Calculated properties

Formula & Space group & measured & Theory & Remark & Volume [Å³ per atom] \\
\hline
PdNiGeSi & P21/m & - & PBEsol & - & 13.9 \\
HfNb$_{2}$TiO$_{8}$ & No. 35 & - & PBE & - & 11.9 \\
InGaO$_{3}$ & No. 155 & InGaO3 (P63/mmc): volume = 11.42 Å³/atom (diffraction) & MACE-MPA-0 (machine-learned potential) & - & 11.6 \\
Zn2Te3O8 & C2/c & volume = 14.82 Å³/atom (diffraction) & MACE-MPA-0 (machine-learned potential) & - & 15.5 \\
TaMo$_{4}$ & No. 69 & - & LDA & - & 15.5 \\
ordered Sc$_{0.8}$Al$_{0.2}$N & No. 12 & - & MACE-MPA-0 (machine-learned potential) & - & 10.9 \\
Ti$_{8}$CN$_{3}$ & No. 21 & - & MACE-MPA-0 (machine-learned potential) & - & 13.0 \\
β-La & - & volume = 37.03 Å³/atom (diffraction) & PET-OMat-S (machine-learned potential) & - & 36.6 \\
SrLaSi$_{4}$ & No. 13 & - & LDA & - & 21.1 \\
h-BN-type MgO & - & MgO (Fm-3m): volume = 9.31 Å³/atom (296 K, diffraction) & PBE+D4 & - & 11.4 \\
SiC & No. 40 & SiC (R3m): volume = 10.33 Å³/atom (diffraction) & GFN1-xTB (tight binding) & doubtful: it relaxed to a cell whose proportions differ from the given one's by over 8% & 12.2 \\
HgZnTe2 & P-4m2 & - & Stillinger-Weber (force field) & - & 30.9 \\